| Formula | Symmetry | System | Method | Result | measured |
|---|---|---|---|---|---|
| Bi2Ge3O9 | P63/m | Zn on Bi's site | r²SCAN, against HSE06's band edges | defect's acceptor level, above the valence-band top 0.93 eV; defect's deepest level, from the nearer band edge 0.93 eV | - |
| AgCuHgSnTe4 | No. 82 | - | r²SCAN+rVV10 | shear modulus 16 GPa; Young's modulus 44 GPa | - |
| calcium copper zinc oxide (Ca15Cu16ZnO32) | No. 12 | - | r²SCAN+U | bulk modulus 130 GPa | - |
| gamma′-trinickel aluminide | - | (111) facet | BEEF-vdW, on RPBE's structures | adsorption energy of H by BEEF-vdW -0.60 eV; adsorption energy of O by BEEF-vdW -0.31 eV; adsorption energy of H less that of O by BEEF-vdW -0.29 eV | - |
| Ti5Co6Cu | P-3m1 | - | DFT-r2SCAN | net magnetic moment 0.27 μB per atom | - |
| Gd2Co2Al intermetallic | No. 71 | - | DFT-r2SCAN | bulk modulus 79 GPa | - |
| Mn3Co3Ga2 intermetallic | No. 47 | (001) facet | RPBE | adsorption energy of whole N2 in RPBE -0.55 eV | - |
| CeNi4Zn intermetallic | No. 187 | (20-21) facet | DFT-r2SCAN | surface energy 1.70 J/m² | - |
| zirconium niobium carbide (Zr3NbC4) | No. 166 | - | DFT-r2SCAN | net magnetic moment 0.00 μB per atom | - |
| lanthanum germanide (LaGe3) | No. 166 | - | r²SCAN+rVV10 | net magnetic moment 0.00 μB per atom | - |
| Co2TiGa intermetallic | No. 225 | - | DFT-r2SCAN | volume 12.3 Å³ per atom | volume 12.47 Å³/atom (diffraction) |
| gadolinium uranium telluride (GdUTe6) | No. 38 | - | r²SCAN+rVV10 | volume 30.5 Å³ per atom | - |